W2MoS6 (Cm) ((001) biaxial strain, ε = +2.4%) was studied in GFN1-xTB (tight binding) (remark: doubtful: it relaxed to a cell whose proportions differ from the given one's by over 8%), where its volume equals 17.8 Å³ per atom.
Si4C3Ge (P-43m) was studied in DFT (PBEsol), where its volume equals 12.6 Å³ per atom.
Within DFT (PBEsol), Ga7P2AsSb4 (R3m) (remark: doubtful) is found to have a phonon thermal conductivity along the c-axis at 300 K of 12.29 W/(m·K).
CuZn2Al (Pmm2) was studied in PET-OMAD-S (machine-learned potential), where its lowest optical-branch frequency at the BZ center (negative for an imaginary mode) equals 100.8 cm^-1.
Within hybrid DFT (HSE06), tetragonal scheelite BiVO4 (I41/a) is found to have a computed min. direct gap of 3.371 eV.
orthorhombic InS (Pnnm) was studied in DD-r²SCANH, where its computed VBM–CBM gap equals 1.71 eV. Measurements on it find a band gap of 1.9 eV (single crystal, 300 K, optical measurements).
Ti3Ag4 (I4/mmm) was studied in DFT (PBEsol), where its net magnetization equals 0.09 μB per atom.
MoNbS2Se2 (P-6m2) was studied in PET-OMat-S (machine-learned potential) (remark: doubtful: it includes the strain energy of another functional's geometry), where its heat of formation equals -0.85 eV/atom.
Ga2S2Te (Cc) (uniaxially strained by +3% along [100]) was studied in PET-MAD-S 1.6 (machine-learned potential) (remark: without LO-TO splitting), where its highest Γ-point phonon frequency equals 379 cm^-1.
MgCdO2 (R3m) was studied in DFT (LDA), where its computed min. direct gap equals 0.743 eV.
SnGe5S2Te4 (Cm) was studied in DFT (r2SCAN), where its lowest optical-branch frequency at the BZ center (negative for an imaginary mode) equals 21.18 cm^-1.
YZn2Ge (Amm2) was studied in PET-OMat-S (machine-learned potential), where its heat of formation equals -0.42 eV/atom.
CaZnSn (P63mc) was studied in hybrid DFT (HSE06), where its lowest optical-branch frequency at the BZ center (negative for an imaginary mode) equals 89.22 cm^-1.
MgSc2HfN4 (P2/m) (+3% strain along the [100] axis, no transverse cell relaxation) was studied in optB88-vdW, where its density of states within about 0.2 eV of the Fermi energy equals 0.031 states/eV per atom.
ZnTe (R-3m) was studied in r²SCAN+D3(BJ), where its isotropic average of the lattice thermal conductivity tensor at 300 K equals 5.172 W/(m·K), its κ_lat ⊥ c at 300 K equals 7.189 W/(m·K) and its isotropic average of the lattice thermal conductivity tensor at 300 K in the absence of isotopic disorder equals 5.270 W/(m·K). In the lab, ZnTe (F-43m) shows a thermal conductivity of 0.18 W/(cm K) (300 K, lattice part). In the lab, ZnTe (cubic, F-43m) shows a thermal conductivity of 0.18 W/(cm K), or 18 W/(m K) (300 K).
La7GaO12 (P1) was studied in DFT (PBEsol) (remark: doubtful), where its hole effective mass (harmonic mean over directions) equals 5.286 m0.
Au2CuZn4 (R-3m) was studied in PET-MAD-S 1.6 (machine-learned potential) (remark: without LO-TO splitting), where its highest Γ-point phonon frequency equals 177 cm^-1.
Within DFT (PBEsol), Ga2AlPSb2 (I-4m2) is found to have a density of states within about 0.2 eV of the Fermi energy of 0.373 states/eV per atom.
Within DFT (LDA), K2HfCl2Br4 (C2/m) (remark: doubtful: it includes the strain energy of another functional's geometry) is found to have a heat of formation of -1.96 eV/atom.
Within DFT (PBEsol), YPt2Al (R-3m) (remark: without LO-TO splitting) is found to have a highest Γ-point phonon frequency of 321 cm^-1.
CdHgZnS3 (Imm2) was studied in PET-OMAD-S (machine-learned potential) (remark: without LO-TO splitting), where its highest Γ-point phonon frequency equals 295 cm^-1.
Mo4W3Al (Pmmm) was studied in optB86b-vdW, where its volume equals 15.6 Å³ per atom.
ZnSeF (C2) was studied in DFT (PBEsol), where its volume equals 20.9 Å³ per atom.
B3As2Sb (Imm2) ((010) biaxial strain, ε = -1.2%) was studied in DFT (PBEsol) (remark: doubtful), where its static ε_r equals 10.8.